Simulation summary

According to GGA-PBE, MoRuN2 [C2/c] (remark: doubtful: the cells may differ in a second way, such as a distortion that only some of them made, so their differences needn't come from the stated change) has a density ρ of 9.422 g cm⁻³, a mean nearest-neighbor separation of 2.158 Å, an a of 5.664 Å, a unit cell dimension b of 9.833 Å and a lattice parameter c of 5.698 Å.

At the GGA-PBEsol level, Co5 Fe6 Pd1 [Pmmm] shows a density ρ of 8.951 g cm⁻³, a mean nearest-neighbor separation of 2.427 Å, an a of 2.799 Å, a unit cell dimension b of 5.682 Å, a lattice parameter c of 8.588 Å and an average distance from the Pd site to its 8 nearest neighbors of 2.560 Å.

When Ag2 S1 (P21/c) is measured, the density is 7.3 g/cm³ (293 to 298 K). At the r²SCAN level, Ag2 S1 [Pn-3m] shows a density ρ of 5.271 g cm⁻³, a mean nearest-neighbor separation of 2.332 Å, an a of 5.385 Å and an average distance from the Ag site to its 2 nearest neighbors of 2.332 Å.

At the GGA-PBE level, BTaC2 [R3m] shows a density ρ of 8.519 g cm⁻³, a mean nearest-neighbor separation of 1.797 Å, an a of 3.091 Å, a lattice parameter c of 15.25 Å and an average distance from the Ta site to its 4 nearest neighbors of 2.040 Å.

At the GGA-PBEsol level, ordered Sc0.6Al0.4N [Immm] shows a density ρ of 4.272 g cm⁻³, a mean nearest-neighbor separation of 2.104 Å, an a of 3.032 Å, a unit cell dimension b of 4.383 Å, a lattice parameter c of 15.14 Å and an average distance from the Al site to its 6 nearest neighbors of 2.106 Å.

According to GGA-PBE, Li1 Na1 O4 Sc2 [C2/m] has a density ρ of 3.379 g cm⁻³, a mean nearest-neighbor separation of 2.172 Å, an a of 10.60 Å, a unit cell dimension b of 3.155 Å, a lattice parameter c of 5.479 Å and a conventional unit-cell parameter β of 99.64 deg.

According to GGA-PBEsol, BaBC7 [Amm2] has a density ρ of 3.289 g cm⁻³, a mean nearest-neighbor separation of 1.618 Å, an a of 5.275 Å, a unit cell dimension b of 5.062 Å, a lattice parameter c of 8.779 Å and an average distance from the Ba site to its 12 nearest neighbors of 3.022 Å.

At the GGA-PBEsol level, L11 NiCu shows a density ρ of 9.423 g cm⁻³, a mean nearest-neighbor separation of 2.472 Å, an a of 2.472 Å, a lattice parameter c of 12.21 Å and an average distance from the Ni site to its 12 nearest neighbors of 2.479 Å.

According to GGA-PBEsol, Eu2 O6 Sn1 Ti1 [P4/mmm] has a density ρ of 7.502 g cm⁻³, a mean nearest-neighbor separation of 2.112 Å, an a of 3.978 Å, a lattice parameter c of 7.925 Å and an average distance from the Sn site to its 6 nearest neighbors of 2.006 Å.

In the lab, Ni2Si (P63/mmc) shows a density of 7.88 g/cm³ (θ, hexagonal, X-ray) and a = 3.805, c = 4.89 Å (θ (Ni2In type)). At the GGA-PBE level, θ-Ni2Si [P6_3/mmc] shows a density ρ of 7.307 g cm⁻³, a mean nearest-neighbor separation of 2.337 Å, an a of 3.912 Å, a lattice parameter c of 4.988 Å and a mean radius of the first coordination shell around the nickel site of 2.513 Å.

According to GGA-PBEsol, Fe2GaSb [Pmn21] has a density ρ of 8.564 g cm⁻³, a mean nearest-neighbor separation of 2.465 Å, an a of 3.987 Å, a unit cell dimension b of 5.784 Å, a lattice parameter c of 5.099 Å and an average distance from the Fe site to its 10 nearest neighbors of 2.615 Å.

Measurements on Os (P63/mmc) find a density of 22.48 g/cm³ (directly measured) and a = 2.735, c = 4.319 Å (hcp, 298 K). At the r²SCAN level, Os [P6_3/mmc] shows a density ρ of 22.49 g cm⁻³, a mean nearest-neighbor separation of 2.678 Å, an a of 2.739 Å, a lattice parameter c of 4.323 Å and an average distance from the Os site to its 12 nearest neighbors of 2.709 Å.

At the GGA-PBEsol level, BAlP2 [P-4m2] shows a density ρ of 2.636 g cm⁻³, a mean nearest-neighbor separation of 2.111 Å, an a of 3.470 Å, a lattice parameter c of 5.217 Å and an average distance from the B site to its 4 nearest neighbors of 2.043 Å.

In the lab, Cu2MgSnSe4 (I-42m) shows a density of 5.197 g/cm³ (tetragonal, polycrystal, calculated from X-ray cell) and a = 5.721, c = 11.435 Å (tetragonal). According to GGA-PBEsol, stannite Cu2MgSnSe4 has a density ρ of 5.135 g cm⁻³, a mean nearest-neighbor separation of 2.445 Å, an a of 5.778 Å, a lattice parameter c of 11.35 Å and an average distance from the Mg site to its 4 nearest neighbors of 2.584 Å.

Experimentally, V3Au (Pm-3n) has a = 4.88 Å (A15). According to GGA-PBEsol, A15 V3Au has a density ρ of 10.45 g cm⁻³, a mean nearest-neighbor separation of 2.475 Å, an a of 4.808 Å and an average distance from the Au site to its 12 nearest neighbors of 2.688 Å.

Experiment gives AlN (F-43m) a = 4.38 Å (zincblende, metastable polytype). Experiment gives AlN (wurtzite, P63mc) a density of 3230 kg/m³ (300 K). According to GGA-PBEsol, zinc blende AlN has a density ρ of 3.245 g cm⁻³, a mean nearest-neighbor separation of 1.896 Å, an a of 4.378 Å and an average distance from the N site to its 4 nearest neighbors of 1.896 Å.

At the rev-vdW-DF2 level, Pb4 S2 Se1 Te1 [Pm] shows a density ρ of 7.651 g cm⁻³, a mean nearest-neighbor separation of 2.904 Å, a unit cell dimension b of 4.349 Å, a lattice parameter c of 12.60 Å and a conventional unit-cell parameter β of 90.09 deg.

Experimentally, Hf1 N1 (Fm-3m) has a density of 14 g/cm³. At the GGA-PBE level, Hf1 N1 [P6_3/mmc] shows a density ρ of 13.68 g cm⁻³, a mean nearest-neighbor separation of 2.271 Å, an a of 3.150 Å, a lattice parameter c of 5.437 Å and an average distance from the Hf site to its 6 nearest neighbors of 2.271 Å.

Experimentally, Co6 Ge6 Zr1 (P6/mmm) has a density of 8.45 g/cm³ and a = 5.061, c = 7.808 Å (diffraction). At the GGA-PBE level, Co6 Ge6 Zr1 [P6/mmm] shows a density ρ of 8.451 g cm⁻³, a mean nearest-neighbor separation of 2.458 Å, an a of 5.068 Å, a lattice parameter c of 7.779 Å and an average distance from the Zr site to its 20 nearest neighbors of 3.058 Å.

According to GGA-PBEsol, Ba2TiSnO6 [P4/mmm] has a density ρ of 6.659 g cm⁻³, a mean nearest-neighbor separation of 2.166 Å, an a of 4.068 Å, a lattice parameter c of 8.098 Å and a mean radius of the first coordination shell around the barium site of 2.864 Å.

When unstrained Ag2 Se1 (naumannite, P212121) is measured, the density is 8.24 g/cm³ (calculated from X-ray cell). At the GGA-PBE level, Ag2 Se1 [Fm-3m] (ε_biax = -2.4% in the (001) plane) shows a density ρ of 7.351 g cm⁻³, a mean nearest-neighbor separation of 2.789 Å, a minimum first-shell distance around Ag of 2.789 Å, a longest Ag–neighbour distance in the first coordination sphere of 2.789 Å and a (001) out-of-plane strain of 4.612 %.

At the GGA-PBE level, Al2 As1 Ga4 N8 Y1 [I-4m2] shows a density ρ of 4.942 g cm⁻³, a mean nearest-neighbor separation of 1.974 Å, an a of 6.640 Å, a lattice parameter c of 9.278 Å and an average distance from the As site to its 4 nearest neighbors of 2.159 Å.

According to GGA-PBEsol, Ba1 Cd2 S3 [Cmmm] has a density ρ of 4.693 g cm⁻³, a mean nearest-neighbor separation of 2.627 Å, an a of 5.199 Å, a unit cell dimension b of 15.07 Å, a lattice parameter c of 4.139 Å and an average distance from the Ba site to its 8 nearest neighbors of 3.287 Å.

At the GGA-PBEsol level, B1 La1 Pt3 [P6/mmm] shows a density ρ of 14.85 g cm⁻³, a mean nearest-neighbor separation of 2.413 Å, an a of 5.465 Å, a lattice parameter c of 6.353 Å and a mean radius of the first coordination shell around the lanthanum site of 3.162 Å.

Experimentally, PbO (P4/nmm) has a density of 9.35 g/cm³ (red, tetragonal (litharge), 303 K, X-ray) and a = 3.976, c = 5.025 Å (tetragonal). At the rVV10 level, alpha-PbO shows a density ρ of 9.634 g cm⁻³, a mean nearest-neighbor separation of 2.274 Å, an a of 3.564 Å, a lattice parameter c of 6.059 Å and an average distance from the Pb site to its 4 nearest neighbors of 2.499 Å.

At the GGA-PBE level, half-Heusler TiPtGe (+0.8% uniaxial strain parallel to [001]) shows a density ρ of 9.745 g cm⁻³, a mean nearest-neighbor separation of 2.595 Å, a minimum first-shell distance around Ti of 2.595 Å, a longest Ti–neighbour distance in the first coordination sphere of 2.595 Å and a mean transverse strain ε_trans of -0.305 %.

As measured, Ti0.5Zr0.5O2 (orthorhombic, Pbcn) has a density of 5.15 g/cm³ (theoretical density from unit cell). According to GGA-PBEsol, ordered Ti0.5Zr0.5O2 [Cmmm] has a density ρ of 4.895 g cm⁻³, a mean nearest-neighbor separation of 1.982 Å, an a of 6.631 Å, a unit cell dimension b of 6.697 Å, a lattice parameter c of 3.103 Å and an average distance from the Ti site to its 6 nearest neighbors of 1.976 Å.

According to GGA-PBE, FePd2Pt [Fmmm] (spins alternating (100) planes) has a density ρ of 13.05 g cm⁻³ and a mean nearest-neighbor separation of 2.710 Å.

According to rev-vdW-DF2, Re2Se3Te [P3m1] has a density ρ of 9.542 g cm⁻³, a mean nearest-neighbor separation of 2.560 Å, an a of 3.367 Å, a lattice parameter c of 13.06 Å and an average distance from the Re site to its 6 nearest neighbors of 2.582 Å.

According to r²SCAN, TiMo [Cmmm] has a density ρ of 7.530 g cm⁻³, a mean nearest-neighbor separation of 2.664 Å, an a of 3.182 Å, a unit cell dimension b of 4.664 Å, a lattice parameter c of 4.274 Å and a minimum Mo–neighbor distance d_min of 2.664 Å.

According to GGA-PBE, As3 Ga1 In2 [Cc] has a density ρ of 5.267 g cm⁻³, a mean nearest-neighbor separation of 2.551 Å, an a of 12.79 Å, a unit cell dimension b of 7.381 Å, a lattice parameter c of 8.185 Å and a conventional unit-cell parameter β of 121.2 deg.

At the GGA-PBE level, Mg3 N4 Sr3 [P2/m] shows a density ρ of 3.488 g cm⁻³, a mean nearest-neighbor separation of 2.205 Å, an a of 5.841 Å, a unit cell dimension b of 3.915 Å, a lattice parameter c of 8.252 Å and a conventional unit-cell parameter β of 98.63 deg.